Crystal  Space group  Case  observed  Theory  Remark  Result
brookite O2Ti  -  (010) facet, 9.3 Å thick film  -  PBE  -  mean NN distance 1.851 Å; z_max − z_min of the slab's atomic positions 8.893 Å; smallest interatomic separation 1.792 Å
GeHfO8Ti2  P3  N dopant on an O site (next to 1 Hf and 1 Ti), 12.5% N doping  -  PBEsol+U  -  net spin magnetisation per cell 1 μB; maximum site-projected spin moment 0.524 μB
MgZn3O4  P3m1  neutral O vacancy (site 1 of 4), 32-atom cell, from the pure elements  -  MACE-MPA-0+D3(BJ) (machine-learned potential)  -  formation enthalpy 5.01 eV
Hf4CN3  Cmmm  -  -  WC  -  DOS within ~0.4 eV of EF 0.255 states/eV per atom
Nb2O5  -  neutral O vacancy (site 1 of 5) in a sheet, 28-atom supercell  -  PBE  -  electron affinity (EA) 6.24 eV
CGeMgS  Pmm2  -  -  PBEsol  -  theoretical electronic band gap 0.39 eV
insizwaite (Bi2Pt)  -  (001) facet, 10.1 Å thick film  -  rev-vdW-DF2  -  DOS within ~0.2 eV of EF 0.419 states/eV per atom
wurtzite InN  P63mc  neutral Cu interstitial, 36-atom cell, N-rich  -  MACE-MPA-0 (machine-learned potential)  -  formation enthalpy 2.66 eV
InC  P63/mmc  (0001) surface, 7.5 Å film  -  r2SCAN  doubtful: it includes the strain energy of another functional's geometry  surface energy γ 0.61 J/m2
Ca4HfO12Sn3  P-1  -  -  LDA  -  V/N 12.1 A^3/atom
CdSSeZn  P3m1  (11-20) facet, 4.0 Å thick film  -  PBE0@PBE  -  electron affinity (EA) 2.93 eV
Al3As2P  Imm2  neutral Al vacancy (next to 3 As and 1 P), 30-atom cell, μi = μi(pure element)  -  r2SCAN  -  formation enthalpy 4.81 eV
MoS2Se2W  P-6m2  (0001) biaxial strain ε∥ = -1.5%, ordered-cell indexing  MoS2Se2W (alloy, P63/mmc): optical gap 1.74 eV (nanostructure, UV-Vis absorbance)  PBE+D3(BJ)  -  theoretical widest band gap in the vicinity of the Fermi level 0.861 eV; theoretical E_gap (HOMO-LUMO) 0.861 eV
S5SeSn2Zr  P3m1  P dopant on a Se site, 1 out of 4  -  LDA  doubtful: the moment doesn't fit the electron count, so bands are partly filled on this k-mesh  net spin magnetisation per cell 0.778 μB; maximum site-projected spin moment 0.303 μB
As3Li4Mg4P  P-43m  -  -  PBEsol  -  theoretical electronic band gap 1.22 eV
MoW3  I4/mmm  under +1% of biaxial strain in the (001) plane  -  PBE  doubtful  DOS within ~0.4 eV of EF 0.515 states/eV per atom
N7Sc4Y3  C2/m  neutral Y vacancy (site 2 of 2), 42-atom cell, μi = μi(pure element)  -  PBEsol  -  formation enthalpy 8.56 eV
Al2As5Ga2In  R3m  -  -  PBEsol  -  a 4.067 Å; unit cell dimension c 49.93 Å; density ρ 4.756 g/cc; mean NN distance 2.468 Å; smallest interatomic separation 2.443 Å
Cd5Mg3Se2Te6  Cm  As dopant on a Te site (site 6 of 6), 1 out of 18  -  LDA  -  a 7.652 Å; cell length b 4.419 Å; unit cell dimension c 29.16 Å; doped-site bond distance d_avg, averaged over the 4 nearest neighbours 2.543 Å; ΔV/V (per-atom volumes) -1.162 %
CaZnF4  Cmmm  Al substituting for Ca, 1 in 4  -  PET-OMat-S (machine-learned potential)  -  substitutional energy 2.89 eV
Al5AsGaP5  Pmm2  neutral P antisite on the Al site (next to 4 P), 24-atom supercell  -  PBE  -  maximum site-projected spin moment 0.011 μB
hexagonal La2O3  P-3m1  (001) facet, 18.1 Å thick film  La2O3 (P-3m1): electron affinity 1.9 eV  PBEsol  -  electron affinity (EA) 1.61 eV
CoCu3  Pm-3m  (111) facet, 4.1 Å thick film  -  PBEsol  -  mean NN distance 2.417 Å; z_max − z_min of the slab's atomic positions 2.115 Å; smallest interatomic separation 2.417 Å
GaAl2N3  P3m1  neutral N vacancy (next to 4 Al), 24-atom cell, from the pure elements  -  SevenNet-l3i5 (machine-learned potential)  -  formation enthalpy 6.44 eV
BInP2  P3m1  -  -  PBE  -  V/N 18.4 A^3/atom
N2TiW2Zr  Amm2  (010) facet, 3.5 Å thick film  -  PBE  -  electron work function 4.39 eV
Hg2Te3Zn  Imm2  (010) facet, 6.9 Å thick film  -  PBE  -  electron affinity (EA) 4.11 eV
ordered Sn0.5Ge0.5O2  Pmmm  -  -  r2SCAN  -  V/N 10.8 A^3/atom
bcc Fe  Im-3m  Li substituting for Fe, 12.5% Li  -  MS2  -  net spin magnetisation per cell 15.28 μB; maximum site-projected spin moment 2.381 μB
MgTe  F-43m  (110) surface, 16.1 Å film  bulk MgTe (zincblende, F-43m): band gap 3.4 eV (direct, low temperature)  HSE06  -  theoretical lowest direct band-gap energy E_dir 3.212 eV
GePdPtSi  P21/m  (010) facet, 5.4 Å thick film  -  r2SCAN  -  electron work function 4.71 eV
AlGaInN3  P3m1  Ge dopant on a N site (next to 1 Ga and 3 In), 1 out of 18  -  PBEsol  doubtful: the moment doesn't fit the electron count, so bands are partly filled on this k-mesh  net spin magnetisation per cell 0.625 μB; maximum site-projected spin moment 0.120 μB